First-principles data

Within DFT-HSE06, cubic barium zirconate (space group Pm-3m) is found to have a calculated band gap of 4.7 eV. When BaZrO3 (Pm-3m) is measured, the band gap is 5.0 eV (perovskite, powder, optical spectroscopy).

Within DFT-HSE06, Be4Pd2Se5S (space group P-4m2) is found to have a calculated least direct gap of 1.72 eV and a calculated band gap with spin-orbit coupling of 1.31 eV.

The (01-18) surface of AcGaO3 (space group R-3c) was studied in DFT-r2SCAN, where its surface energy equals 1.4 J/m².

Within DFT-r2SCAN, the (01-12) surface of Co7Pt6 (space group R-3m) is found to have a surface energy of 2.0 J/m².